{"formula": "rhombohedral Nb2NaKO6", "sg": "R3", "xc": "vdW-DF2", "remark": "doubtful: it includes the strain energy of another functional's geometry", "energy of formation [eV/atom]": -2.86}
{"formula": "RbAgF3", "sg": "Pm-3m", "xc": "r²SCAN", "energy of formation [eV/atom]": -2.07}
{"formula": "monoclinic ReSnTe4", "sg": "P2/m", "xc": "MS2", "remark": "doubtful: it includes the strain energy of another functional's geometry", "energy of formation [eV/atom]": 0.02}
{"formula": "hexagonal Zn3YPAs2", "sg": "P-6m2", "xc": "PET-OMAD-S (machine-learned potential)", "energy of formation [eV/atom]": -0.33}
{"formula": "In2SbAs", "sg": "P-4m2", "xc": "GGA-PBE", "energy of formation [eV/atom]": -0.16}
{"formula": "monoclinic In3Sc2YN6", "sg": "C2/m", "xc": "PET-OMAD-S (machine-learned potential)", "energy of formation [eV/atom]": -0.87}
{"formula": "tetragonal MnAg2K3F9", "sg": "P4/mmm", "xc": "PBE+U", "energy of formation [eV/atom]": -2.45}
{"formula": "monoclinic Y4PO4Cl", "sg": "C2/m", "xc": "RPBE", "remark": "doubtful: it includes the strain energy of another functional's geometry", "energy of formation [eV/atom]": -2.90}
{"formula": "tetragonal Al8MnLa2", "sg": "P4/mmm", "xc": "GGA-PBEsol", "remark": "doubtful: it includes the strain energy of another functional's geometry", "energy of formation [eV/atom]": -0.25}
{"formula": "trigonal NbTa2C3", "sg": "P-3m1", "xc": "MACE-MPA-0 (machine-learned potential)", "energy of formation [eV/atom]": -0.61}
{"formula": "orthorhombic Mo3NbTaAl", "sg": "Cmm2", "xc": "revPBE", "remark": "doubtful: it includes the strain energy of another functional's geometry", "energy of formation [eV/atom]": -0.07}
{"formula": "rhombohedral AuSbTeSe", "sg": "R3m", "xc": "r²SCAN", "energy of formation [eV/atom]": -0.05}
{"formula": "rhombohedral Co3TiO6", "sg": "R3", "xc": "GGA-PBEsol", "remark": "doubtful: it includes the strain energy of another functional's geometry", "energy of formation [eV/atom]": -1.62}
{"formula": "Hf6CN5", "sg": "P-3m1", "xc": "PET-MAD-S 1.6 (machine-learned potential)", "energy of formation [eV/atom]": -1.80}
{"formula": "YPbPO", "sg": "P4/mmm", "xc": "MACE-MPA-0 (machine-learned potential)", "energy of formation [eV/atom]": -1.29}
{"formula": "monoclinic MnCdTe2", "sg": "Cm", "xc": "r²SCAN", "energy of formation [eV/atom]": -0.58}
{"formula": "SrMgO2", "sg": "R-3m", "xc": "DFT-LDA", "energy of formation [eV/atom]": -2.93}
{"formula": "AlB5N4Sb2", "sg": "P3m1", "xc": "rVV10", "energy of formation [eV/atom]": 0.40}
{"formula": "monoclinic Ga5InAs3Sb3", "sg": "Cm", "xc": "GGA-PBEsol", "energy of formation [eV/atom]": -0.16}
{"formula": "tetragonal Pb3SSe2", "sg": "I4/mmm", "xc": "GGA-PBEsol", "energy of formation [eV/atom]": -0.54}
{"formula": "B32 GaLi", "xc": "GGA-PBE", "energy of formation [eV/atom]": -0.32, "expt.": "formation enthalpy -69 kJ/mol (by direct reaction calorimetry)"}
{"formula": "trigonal AgKCl2", "sg": "P-3m1", "xc": "r²SCAN", "energy of formation [eV/atom]": -1.37}
{"formula": "Cu4As2Se", "sg": "P-6m2", "xc": "optB88-vdW", "energy of formation [eV/atom]": 0.24}
{"formula": "orthorhombic Al2Nb", "sg": "Fddd", "xc": "GGA-PBE", "energy of formation [eV/atom]": -0.15}